According to r2SCAN, cubic CoGe has a volume per atom of 12.0 Å3/atom.
According to PBE, klockmannite CuSe in P63/mmc (+0.75% biaxial strain in the (0001) plane) has a volume per atom of 20.8 Å3/atom. When unstrained CuSe (P63/mmc) is measured, the volume is 19.31 Å³/atom (diffraction).
At the PBE level, RuNiSi4 in R-3m shows a volume per atom of 14.5 Å3/atom.
At the PET-OMat-S (machine-learned potential) level, Heusler Cu2CoSn shows a volume per atom of 13.9 Å3/atom.
At the rev-vdW-DF2 level, SnOS in P3m1 shows a volume per atom of 17.9 Å3/atom.
At the rigid-ion Morse (force field) level, ordered Mg0.2Zn0.8O in R3m shows a volume per atom of 11.7 Å3/atom.
At the PBEsol level, Ag2PbHfO4 in P-3m1 shows a volume per atom of 16.0 Å3/atom.
According to PBEsol, Hf2Zr5N7 in C2/m has a volume per atom of 11.7 Å3/atom.